Computed values

- Pd (Fm-3m): PBEsol volume 14.6 Å³ per atom; vs observed: volume 14.75 Å³/atom (diffraction)
- NaCd$_{2}$InTe$_{4}$ (I$\bar{4}$2m): r²SCAN+rVV10 bulk modulus 34 GPa